First-principles data

Compound; Symmetry; Case; Functional; Remark; Result; experimental value
MgTiAu2; Fm-3m; -; r²SCAN; -; "shear elastic modulus 41 GPa; Young's modulus of elasticity 111 GPa"; -
LaY; R3m; neutral Y vacancy; r²SCAN; -; change in net spin moment caused by a single vacancy 0.07 μ_B; -
Li6CaCl8; Fm-3m; -; r²SCAN+rVV10; -; bulk modulus 31 GPa; -
orthorhombic La₃AgN; Pnma; -; r²SCAN; -; "mass per unit volume 6.85 g/cm³; formation energy with respect to competing phases -23 meV/atom; cohesive energy 4.65 eV per atom; density of states at the Fermi energy 0.63 per eV per atom"; -
triclinic Sr₄TiN₄; P-1; -; derived from HSE06, and from the study of doping limits (r²SCAN, against HSE06's band edges); -; energy difference between the n-type and p-type doping limits 1.96 eV; -
monoclinic Ca₄NCl₅; C2/m; -; HSE; -; computed min. direct gap 3.88 eV; -
monoclinic Ca₂WO₅; P2₁/c; -; r²SCAN; -; bulk modulus 123 GPa; -
orthorhombic barium metasilicate; P2₁2₁2₁; Sb_Si; the study of a defect (r²SCAN, against HSE06's band edges); -; E_form (mid-gap Fermi level, growth conditions favoring the defect) 2.12 eV; -
trigonal CaSiTeO₆; P312; -; HSE; -; "computed min. direct gap 5.91 eV; mass per unit volume 4.55 g/cm³; formation energy with respect to competing phases 14 meV/atom"; -
orthorhombic HfIrZn; Pnma; -; r²SCAN; -; volume 17 Å³ per atom; -
trigonal Bi₄As₂Se₃; P-3m1; -; HSE06+D3; -; "mass per unit volume 8.36 g/cm³; formation energy with respect to competing phases 48 meV/atom"; -
sulvanite copper niobium sulfide; -; -; r²SCANh; -; net magnetic moment μ 0.0 μB per atom; -
cubic Ti₈N₇; Fm-3m; -; r²SCAN; -; net magnetic moment μ 0.0 μB per atom; -
A-lanthanum oxide; -; -; the study of doping limits (r²SCAN, against HSE06's band edges); -; p-type doping limit above the VBM 1.20 eV; -
orthorhombic NaInSn₂; P2₁2₁2₁; temperature: 300; Boltzmann equation in r²SCAN+rVV10; -; "average κ_L at 300 K (BTE, r2SCAN) 0.89 W/mK; lattice thermal conductivity along the least conductive direction at 300 K (BTE, r2SCAN) 0.78 W/mK; anisotropy factor κ_lat(max)/κ_lat(min) at T = 300 K from the BTE with the r2SCAN meta-GGA 1.38; average frequency-normalised phonon linewidth at 300 K (Boltzmann transport, r2SCAN) 3.93 %; ratio of coherence conductivity κ_c to total lattice thermal conductivity κ_L at 300 K (BTE with the r2SCAN functional) 15.05 %"; -
triclinic Tl₂SiSe₃; P-1; -; r²SCAN; -; volume 30 Å³ per atom; -
Cu2MgO3; Pmmn; -; r²SCAN; -; "shear elastic modulus 66 GPa; Young's modulus of elasticity 166 GPa"; -
monoclinic Ba₄Mg(CN₂)₄F₂; P2₁/c; -; an estimate of Ce³⁺'s light (PBEsol ΔSCF and a learned potential's force constants, scaled to measurement); -; estimated Ce³⁺ 5d→4f emission energy 3.46 eV; -
cubic Mo₂₄AuSi₇; Im-3; -; r²SCAN; -; bulk modulus 265 GPa; -
triclinic BiAuCl₆; P-1; -; r²SCAN+rVV10; -; net magnetic moment μ 0.0 μB per atom; -
rhombohedral calcium titanate; R-3; -; r²SCAN+U; -; computed energy gap 4.3 eV; CaTiO3 (Pnma): band gap = 3.6 eV (approximate)
monoclinic Sc₃PtGe₃; C2/m; (001) slab; r²SCAN; -; workfunction 4.4 eV; -
Sc5Ru6Sn; P-3m1; -; r²SCAN; -; volume 16 Å³ per atom; -
orthorhombic La₃CdO; Imma; -; r²SCAN+rVV10; -; net magnetic moment μ 0.0 μB per atom; -
monoclinic AgCd₂GaSe₄; Cm; -; G0W0@r²SCAN (with r²SCAN's spin-orbit coupling added); -; "computed lowest direct G₀W₀ quasiparticle gap including SOC 0.50 eV; computed E_g,dir − E_g (G0W0+SOC) 0.00 eV"; -
Ba2Ni5Ge4; C2/m; -; r²SCAN; -; "elongation of the equilibrium morphology 1.09; flatness of the crystal's equilibrium form 1.74; Wulff area ratio A_{hkl}/A_total for the dominant form 43 %; average surface energy of the equilibrium crystal shape 0.81 J/m²; formation energy of a 5 nm nanoparticle -0.339 eV per atom; Wulff shape sphericity Ψ 0.86"; -
trigonal lithium strontium orthosilicate; P3₁21; -; r²SCAN; -; m_e* 0.67 m0; -
Sc2GeSe; R-3m; -; r²SCAN; -; net magnetic moment μ 0.0 μB per atom; -
orthorhombic NiGaSn; Cmce; -; r²SCAN; -; heat of formation -0.2 eV per atom; -
HoNiAl4; Cmcm; interstitial H; r²SCAN; 4f moments left out; "H binding energy (one added atom) -0.24 eV; V(host + one H atom) − V(host) 2.2 Å³; net cell magnetic moment change ΔM for one added H atom 0.00 μ_B"; -
orthorhombic Na₂AgSb; Cmcm; -; HSE; -; computed energy gap 1.1 eV; -
rhombohedral In₂(CN₂)₃; R-3c; -; HSE; -; heat of formation 0.1 eV per atom; -